Calculated properties

Tl2ZrBr6 (C2/m)
functional: r2SCAN
remark: without LO-TO splitting
highest phonon wavenumber at q = 0 (without LO–TO splitting): 222 cm^-1

Li2Ba2SbBi (P-6m2)
functional: SevenNet-l3i5 (machine-learned potential)
lowest optical phonon frequency at Γ (imaginary shown as negative): 51.19 cm^-1

NiAu (P4/nmm), at 4 GPa
functional: EAM (force field)
remark: without LO-TO splitting
highest phonon wavenumber at q = 0 (without LO–TO splitting): 233 cm^-1

Ba2ZnSi (Amm2)
functional: LAK
average DOS within approximately ±0.2 eV of the Fermi level: 0.425 states/eV per atom
⟨v_F⟩: 1.736 10⁵ m/s

La2InCu (Fm-3m)
functional: r2SCAN
volume per atom: 28.4 Å³/atom

YPd6Si (P4/mmm)
functional: optB88-vdW
remark: doubtful: it includes the strain energy of another functional's geometry
ΔE_f: -0.57 eV/atom

Ti2InC (P63/mmc)
functional: WC
average DOS within approximately ±0.2 eV of the Fermi level: 0.317 states/eV per atom

ZrTaGa (Imma)
functional: r2SCAN
electron-phonon coupling strength λ: 0.603
electron mean free path (EMFP) at 300 K: 2.870 nm

CsK2Br3 (P-3m1)
functional: PBEsol
lowest optical phonon frequency at Γ (imaginary shown as negative): 45.08 cm^-1
average ε_∞: 2.653
directionally averaged long-wavelength refractive index: 1.629
birefringence Δn (n_e − n_o): 0.007

Rb2HgF5 (P4/mmm)
functional: vdW-DF3-opt2
volume per atom: 20.6 Å³/atom

Ti2TaCu6 (P6/mmm)
functional: EAM (force field)
volume per atom: 13.9 Å³/atom

Hg3SSeTe (Cm), on the lattice of Cd3SSeTe
functional: PBEsol
lowest optical phonon frequency at Γ (imaginary shown as negative): 17.40 cm^-1

orthorhombic CaCl2 (Pnnm)
functional: PBEsol
ΔE_f: -2.44 eV/atom
experiment: formation enthalpy -795.4 kJ/mol (quoted from a thermochemical compilation)

Sc2ZnAl (P4/mmm)
functional: PBEsol
ΔE_f: -0.44 eV/atom

Ba4BiTaO8 (Cmmm)
functional: BEEF-vdW
remark: doubtful
hole eff. mass (directional harmonic avg.): 0.754 m_0

Ti4Ta4SeS3 (I4mm)
functional: rVV10
ΔE_f: -0.89 eV/atom